LDA gives PdPtSi<sub>4</sub> in P4/mmm, tetragonal a computed band gap E<sub>g</sub> of 0.00 eV.
vdW-DF3-opt1 gives InLi<sub>2</sub> in Cmcm, orthorhombic an E<sub>form</sub> of -0.33 eV per atom.
HISS gives Cu<sub>3</sub>Au<sub>3</sub>Ti<sub>2</sub>ZrHf<sub>3</sub> in Cmm2, orthorhombic (ε_[001] = -1.2%, uniaxial) an average volume per atom of 17.3 A^3/atom.
PET-MAD-S 1.6+D3(BJ) (machine-learned potential) gives GaBP2 in R3m (+1.5% uniaxial strain along [1-100]) an average volume per atom of 15.7 A^3/atom.
Experiment gives unstrained NiSi2 (Fm-3m) a volume of 13.17 Å³/atom (diffraction). GGA-PBEsol predicts that CaF2-type NiSi<sub>2</sub> (ε_[110] = +3%, uniaxial) has an average volume per atom of 13.2 A^3/atom.
GGA-PBEsol gives La<sub>2</sub>AsSe in P4/mmm, tetragonal (remark: without LO-TO splitting) a top zone-centre optical mode of 181 cm^-1.
r²SCAN predicts that OsNaCsO<sub>4</sub> in I-4, tetragonal ((100) in-plane biaxial strain of -1.5%) (remark: without LO-TO splitting) has a top zone-centre optical mode of 900 cm^-1.
r²SCAN predicts that NaB<sub>2</sub>NbO<sub>6</sub> in R-3, rhombohedral has a computed band gap E<sub>g</sub> of 3.80 eV.
LAK gives Pt<sub>4</sub>W in I4/m, tetragonal a computed band gap E<sub>g</sub> of 0.00 eV.
optPBE-vdW predicts that KLuO2 in P63/mmc has a m<sub>h</sub>* (harmonic average over directions) of 1.228 m₀, a G<sub>Hill</sub> of 54.31 GPa, a VRH Young's modulus of 136.0 GPa, a stiffness matrix element C11 of 202.1 GPa and a stiffness matrix element C12 of 54.75 GPa.
Experiment gives unstrained InP (zincblende, F-43m) a highest zone-centre phonon of 308.2 cm⁻¹ (4.2 K, quoted from earlier work). GFN1-xTB (tight binding) predicts that zinc-blende InP in F-43m (+1% biaxial strain in the (110) plane) (remark: without LO-TO splitting) has a top zone-centre optical mode of 328 cm^-1.
GGA-PBEsol predicts that ZnMg<sub>3</sub>O<sub>4</sub> in C2/m, monoclinic (pressure: 6 GPa) has an average volume per atom of 9.1 A^3/atom.
r2SCAN+rVV10 predicts that FeC<sub>2</sub>N<sub>2</sub>S<sub>2</sub> in C2/m, monoclinic (remark: not the ground state; without LO-TO splitting) has a top zone-centre optical mode of 2154 cm^-1.
HSE predicts that ZrHfCa<sub>2</sub>P<sub>4</sub> in P2/m, monoclinic (remark: without LO-TO splitting) has a top zone-centre optical mode of 336 cm^-1.
vdW-DF2 gives V₂MoCr in Cmmm, orthorhombic an electronic DOS in a window of about ±0.4 eV centered on the Fermi energy of 1.022 states/eV per atom.
LDA predicts that Ruddlesden–Popper Ti<sub>2</sub>Sr<sub>3</sub>O<sub>7</sub> ((001) in-plane biaxial strain of +0.8%) has a total energy per atom referenced to zero strain of 1.481 meV/atom and an average in-plane stress (σ<sub>xx</sub> + σ<sub>yy</sub>)/2 (tensile > 0) of 2.631 GPa.